Computed values

We ran r2SCAN on Ba$_{2}$Sr$_{2}$HfZr$_{3}$O$_{12}$ (space group P$\bar{1}$) and found that its average nearest-neighbor distance around Zr (CN = 6) is 2.102 Å.

When Li$_{5}$Al$_{4}$(11$\bar{2}$0) surface (space group P$\bar{3}$m1) (6.7 Å film) is calculated with PBE+D3(BJ) (remark: doubtful: it includes the strain energy of another functional's geometry), the γ$_{surf}$ is 1.13 J/m2.

We ran PET-OMat-S+D3(BJ) (machine-learned potential) on a two-dimensional (2D) nanosheet of Sb$_{4}$S$_{3}$SeTe$_{2}$ (space group Pm) (1 layer) and found that its heat of formation is -0.17 eV per atom.

When a neutral Hf vacancy (site 2 of 2) in Hf$_{2}$TiVO$_{8}$ (space group Pm) (24-atom cell) is calculated with PBE (remark: doubtful), the computed highest occupied to lowest unoccupied eigenvalue gap is 0.114 eV.

When a neutral Sn vacancy (next to 2 Ge, 1 Si and 1 Sn) in SnGeSi (space group Pm) (24-atom cell, from the pure elements) is calculated with PBE+rVV10L (remark: doubtful: it includes the strain energy of another functional's geometry), the formation energy E$_{f}$ is 2.25 eV.

We ran PBE on neutral N in an interstitial position in ZnAl$_{3}$C$_{3}$ (space group R3m) (28-atom cell) and found that its density of states within about 0.4 eV of the Fermi energy is 0.218 states/eV per atom.

When NiAg (space group Pm$\bar{3}$m) is calculated with PBE (remark: doubtful), the density of states within about 0.2 eV of the Fermi energy is 1.212 states/eV per atom and the spin polarization near E$_{F}$ is -62.40 %.

We ran MACE-MPA-0 (machine-learned potential) on cubic antiperovskite Ca$_{3}$NBi and found that its bulk elastic modulus is 51 GPa.

We ran PBEsol on ordered Sc$_{0.5}$In$_{0.5}$N (space group P3m1) and found that its V/N is 14.7 Å³ per atom.

When a neutral Ni vacancy in NiO (space group R-3m) (28-atom cell) is calculated with PBE (remark: doubtful), the total spin moment per cell is 0.000 Bohr magnetons.

We ran PBEsol on cubic SrTiO$_{3}$ (space group Pm$\bar{3}$m) and found that its computed VBM–CBM gap is 1.77 eV. When it is measured, the band gap is 3.25 eV (cubic perovskite).

We ran PBE on Pb$_{3}$Sn$_{2}$SeTe$_{4}$(100) surface (space group I4mm) (6.7 Å film) (remark: doubtful: it includes the strain energy of another functional's geometry) and found that its γ$_{surf}$ is 0.36 J/m2.

When CdAl$_{5}$(001) surface (space group P2/m) (14.4 Å film) is calculated with LDA, the work function φ is 4.21 eV.

When tetragonal SnP(100) surface (5.7 Å film) is calculated with PBEsol, the computed VBM–CBM gap is 0.00 eV.

When a neutral S vacancy (next to 2 Mg and 4 Pb) in Mg$_{2}$Pb$_{2}$SSe$_{3}$ (space group P1) (32-atom cell, from the pure elements) is calculated with PBEsol, the formation energy E$_{f}$ is 2.58 eV.

When a sheet of SnGe2Sb6Se6Te6 is calculated with PBE (remark: doubtful), the conduction band minimum below the vacuum level is 4.64 eV.

We ran PBEsol on BaPb$_{3}$(0001) surface (space group R$\bar{3}$m) (5.7 Å film) and found that its γ$_{surf}$ is 0.39 J/m2.

We ran LAK on anatase-type SnO$_{2}$(001) surface (space group I4$_{1}$/amd) (10.4 Å film) and found that its ionization potential is 6.64 eV. Measurements on SnO2 (rutile, P42/mnm) find an ionisation energy of 8.5 eV.

When a neutral Ti vacancy in gamma-TiCu (space group P4/nmm) (32-atom cell, Ti-rich) is calculated with PET-OMAD-S (machine-learned potential), the formation energy E$_{f}$ is 2.93 eV.

When the (11-20) surface of Ga2AlP2As (space group P3m1) (3.9 Å film) is calculated with RPBE, the ionization potential is 5.41 eV.

We ran LDA on Fe$_{3}$Ge (space group P6$_{3}$/mmc) and found that its V/N is 10.7 Å³ per atom. As measured, it has a volume of 12.21 Å³/atom (diffraction).

We ran PBE+D3(BJ) on a two-dimensional (2D) nanosheet of BiSbTe$_{3}$ (space group R$\bar{3}$m) (2 layers) and found that its cleavage energy E$_{cl}$ is 0.46 J/m2.

When Rb2Hg7 (space group P-3m1) is calculated with RPBE+D3, the density of states within about 0.4 eV of the Fermi energy is 0.353 states/eV per atom.

We ran r2SCAN on CaPbZrHfO6 (space group R3m) and found that its ρ is 7.168 g/cm^3, its avg. NN distance r$_{NN}$ is 2.103 Å, its cell length a is 5.814 Å, its length of lattice vector c is 14.55 Å, its average nearest-neighbor distance around Pb (CN = 3) is 2.462 Å and its average nearest-neighbor distance around Ca (CN = 3) is 2.391 Å.

We ran PBEsol on the (110) surface of Hf4NbC5 (space group I4/mmm) (4.6 Å film) and found that its avg. NN distance r$_{NN}$ is 2.196 Å, its height difference between the highest and lowest nuclei in the film is 2.266 Å and its minimum distance between any two atoms is 2.097 Å.

When α-Ge is calculated with GFN1-xTB (tight binding), the G$_{Hill}$ is 32.27 GPa, the Hill Young's modulus E$_{H}$ is 83.93 GPa, the C$_{11}$ is 104.1 GPa, the C$_{12}$ is 53.10 GPa, the C$_{44}$ is 37.79 GPa and the VRH Poisson's ratio is 0.300. As measured, it has a shear modulus of 52 GPa (300 K), a Young's modulus of 131.6 GPa (isotropic aggregate from single-crystal elastic data), a C11 of 128.8 GPa (300 K), a C12 of 49.4 GPa (298 K), a C44 of 67 GPa (diamond, single crystal) and a Poisson's ratio of 0.279.

When GeSi$_{2}$ (space group P3m1) is calculated with PBEsol, the cell length a is 3.898 Å and the length of lattice vector c is 19.03 Å.

When tetragonal AgGaS$_{2}$ is calculated with HSE06@PBE, the computed VBM–CBM gap is 2.13 eV. Experimentally, AgGaS2 (I-42d) has a band gap of 2.64 eV (optical absorption edge).

When hexagonal GaVC2(10-10) surface (space group P63mc, No. 186) (8.6 Å film) is calculated with PBE, the γ$_{surf}$ is 1.61 J/m2.

When MgBe$_{3}$O$_{4}$ (space group Cm) is calculated with MACE-MPA-0 (machine-learned potential), the bulk elastic modulus is 172 GPa.

When InVO$_{4}$ (space group Cmcm) is calculated with PBE, the heat of formation is -2.07 eV per atom.

We ran PBEsol on NaLiCl2 (space group R-3m) and found that its V/N is 19.0 Å³ per atom.